Calculated properties

According to DD-r2SCANH, anticotunnite Li$_{2}$O has a calculated bandgap of 9.44 eV. In the lab, Li2O (Fm-3m) shows a band gap of 8.0 eV.
According to B3PW91, LaBiO$_{2}$Se (space group I4mm, tetragonal) has a calculated bandgap of 2.61 eV.
According to HSE06, AgPd (space group P4/nmm, tetragonal) (SL with (m, n) = (2, 2)) has a calculated bandgap of 0.00 eV.
According to HSE06, La$_{2}$Ir$_{2}$Zn (space group Immm, orthorhombic) has a calculated bandgap of 0.00 eV.
At the r2SCAN50 level, Ag$_{2}$ZnPbS$_{4}$ (space group I$\bar{4}$, tetragonal) ((001) biaxial strain, ε = -1.5%) shows a calculated bandgap of 3.06 eV.
At the HSE06 level, Ca$_{2}$Ag$_{3}$ (space group P$\bar{3}$m1, trigonal) shows a calculated bandgap of 0.00 eV.
According to CAM-B3LYP, BaTlO$_{6}$I (space group P312, trigonal) has a calculated bandgap of 6.22 eV.
At the HISS level, Nb$_{2}$VAlN$_{2}$ (space group Imm2, orthorhombic) shows a calculated bandgap of 0.00 eV.
At the r2SCAN+SOC level, Al5GaSn (space group P4/mmm) shows a calculated bandgap of 0.00 eV.
According to HLE17, NaCl-type BaO has a calculated bandgap of 3.21 eV. Experiment gives it a band gap of 3.98 eV (NaCl structure, 2 K, direct, at X).
At the revTPSS level, Au (uniaxial [110] strain of +3%) shows a calculated bandgap of 0.00 eV. Experiment gives unstrained Au (Fm-3m) a band gap of 0 eV (a metal, no gap).
At the LDA level, NbO (space group Pm-3m) shows a calculated bandgap of 0.00 eV. As measured, it has a band gap of 0 eV (a metal, no gap).